Calculated properties

Measurements on Ni3P (I-4) find a bulk modulus of 195 GPa (295 K, synchrotron XRD in a diamond anvil cell with neon). Calculations on Ni3P (space group I-4) with PBE+D3 yield a bulk modulus K of 213 GPa. Experimentally, Sc (P63/mmc) has a volume of 24.97 Å³/atom (diffraction). With r2SCAN+D4, we obtain for hcp Sc (space group P63/mmc) a volume of 25 Å3/atom. In the lab, MgCO3 (R-3c) shows a bulk modulus of 103 GPa (magnesite, powder, K0' = 4, high-pressure X-ray diffraction). Calculations on magnesite (magnesium carbonate) (space group R$\bar{3}$c, No. 167) with r²SCAN yield a bulk modulus K of 120 GPa. When V3Ir (Pm-3n) is measured, the volume is 13.70 Å³/atom (diffraction). Calculations on A15 V3Ir (space group Pm-3n) with vdW-DF-cx yield a volume of 13 Å3/atom. With BLYP, we obtain for skutterudite cobalt triarsenide a formation energy of -0.2 eV/atom. With PBE+D3, we obtain for NdGaO3 (space group Pnma) (remark: without LO-TO splitting) a highest optical phonon frequency at Γ of 657 cm⁻¹. Measurements on Au2HfAl (Fm-3m) find a = 6.55 Å (Cu2AlMn type, from two-phase alloy of this nominal composition, X-ray powder diffraction). With r2SCAN+rVV10, we obtain for Au$_{2}$HfAl (space group Fm$\bar{3}$m, No. 225) a lattice constant a of 6.550 Å. With LDA, we obtain for NbSe3 (space group P21/m) a second-order elastic constant C$_{33}$ of 115 GPa, a second-order elastic constant C$_{44}$ of 35.8 GPa and a second-order elastic constant C$_{66}$ of 17.6 GPa. Experimentally, MnPS3 (C2/m) has a = 6.083, b = 10.534, c = 6.801 Å (powder XRD refinement, on the paper's own axes). Calculations on manganese phosphorus trisulfide (space group C2/m, No. 12) with r2SCAN+rVV10 yield a lattice constant a of 6.030 Å, a b of 10.450 Å, a unit-cell edge length c of 6.781 Å and a lattice parameter β of 107.02 °. In experiments on Na2ZnSn2S6 (Fdd2), the band gap is 2.71 eV (orthorhombic). With DD-r2SCANH with spin-orbit coupling, we obtain for Na$_{2}$ZnSn$_{2}$S$_{6}$ (space group Fdd2, No. 43) (lattice parameters and atomic positions from r2SCAN+rVV10) a calculated bandgap of 3.6 eV. As measured, Ag (Fm-3m) has a bulk modulus of 100 GPa (fcc, commercial purity). With PBE0, we obtain for Ag (space group Fm-3m) a bulk modulus K of 89 GPa. With r2SCANh, we obtain for K$_{2}$CuNbS$_{4}$ (space group Fddd, No. 70) a calculated bandgap of 2.9 eV. In experiments on ZnGa2S4 (I-4), a = 5.274, c = 10.44 Å (thiogallate). Calculations on defect chalcopyrite zinc thiogallate with MS2 yield a lattice constant a of 5.309 Å and a unit-cell edge length c of 10.401 Å. Experiment gives TlSbS2 (P-1) a static permittivity of 11.891 (300 K). Calculations on weissbergite (thallium antimony sulfide) (space group P$\bar{1}$, No. 2) with r2SCAN+D3 yield an ε(0) of 48. As measured, FeF2 (P42/mnm) has an ordered moment of 4.05 μB (rutile, powder, for Fe, neutron diffraction). With AM05, we obtain for rutile ferrous fluoride (space group P4$_{2}$/mnm, No. 136) a m$_{spin}$(Fe) of 3.35 μ_B. In experiments on Yb2Ti2O7 (Fd-3m), the volume is 11.68 Å³/atom (diffraction). With optB88-vdW, we obtain for pyrochlore ytterbium titanate a volume of 12 Å3/atom. In experiments on LiNiPO4 (Pnma), the optical gap is 5.1 eV (powder, main absorption edge in diffuse reflectance). Calculations on olivine lithium nickel phosphate with B3LYP yield a calculated E$_{g}$^dir of 5.33 eV. In experiments on CoTiO3 (R-3), the formation enthalpy is -1207.5 kJ/mol (trigonal, 298 K). Calculations on cobalt metatitanate (space group R$\bar{3}$, No. 148) with LAK yield a formation energy of -2.6 eV/atom. As measured, FeOCl (Pmmn) has a bulk modulus of 45 GPa (FeOCl type, 6 K, XRD equation of state). With r2SCAN, Reuss's bound, as under hydrostatic pressure, we obtain for ferric oxychloride (space group Pmmn, No. 59) a bulk modulus K of 16 GPa. When PdS (P42/m) is measured, the band gap is 1.6 eV. Calculations on vysotskite (PdS) (space group P42/m) with r2SCANh yield a calculated bandgap of 0.7 eV. Calculations on SrCu$_{2}$O$_{2}$ (space group I4$_{1}$/amd, No. 141) with RPBE yield a volume of 16 Å3/atom. In the lab, TiBe12 (I4/mmm) shows a = 7.35, c = 4.19 Å (powder diffraction). With r2SCAN+D3, we obtain for ThMn12-type titanium beryllide a lattice constant a of 7.257 Å and a unit-cell edge length c of 4.114 Å. With PBE+D3, we obtain for SrSn$_{2}$Se$_{4}$ (space group Fdd2, No. 43) (remark: it relaxed far from the starting structure) a formation energy of -0.8 eV/atom. With G0W0 from r2SCAN, we obtain for Rb$_{3}$Nb$_{2}$AsSe$_{11}$ (space group Cc, No. 9) (lattice parameters and atomic positions from r2SCAN+rVV10) a calculated bandgap of 2.3 eV. As measured, SnS (Pnma) has a band gap of 1.08 eV (orthorhombic). Calculations on α-tin(II) sulfide with vdW-DF2 yield a calculated bandgap of 1.4 eV. When LiYF4 (I41/a) is measured, a = 5.175, c = 10.74 Å (scheelite type). With revPBE+D3, we obtain for tetragonal lithium yttrium fluoride a lattice constant a of 5.211 Å and a unit-cell edge length c of 10.811 Å. With r2SCAN-L, we obtain for Cs$_{2}$PdSe$_{8}$ (space group I4$_{1}$/acd, No. 142) a lattice constant a of 15.245 Å and a unit-cell edge length c of 13.117 Å. Measurements on CdS (P63mc) find a volume of 25.12 Å³/atom (diffraction). With PET-OMat (a learned potential that was trained on PBE), at its own relaxed structure and not DFT's, we obtain for greenockite (cadmium(II) sulfide) a volume of 26 Å3/atom. In experiments on Co2SiO4 (Pnma), the bulk modulus is 150.2 GPa (olivine). With r2SCAN0, we obtain for α-cobalt(II) orthosilicate a bulk modulus K of 158 GPa. Measurements on Ag2MoO4 (Fd-3m) find a = 9.28 Å (H1_1 (spinel type), diffraction). Calculations on β-silver(I) molybdate with PBE yield a lattice constant a of 9.432 Å. In experiments on FeCr2S4 (Fd-3m), a = 10 Å (spinel). Calculations on spinel iron chromium sulfide with revPBE+D3 (remark: D3 may have made this false) yield a lattice constant a of 9.894 Å. Calculations on LaCOB (space group Cm, No. 8) with HSE06 yield a polycrystalline shear modulus G of 41.5 GPa, a polycrystalline Young's modulus E of 109 GPa, a ν (polycrystalline) of 0.316, a second-order elastic constant C$_{11}$ of 159 GPa, a second-order elastic constant C$_{12}$ of 64.7 GPa and a second-order elastic constant C$_{13}$ of 78.5 GPa.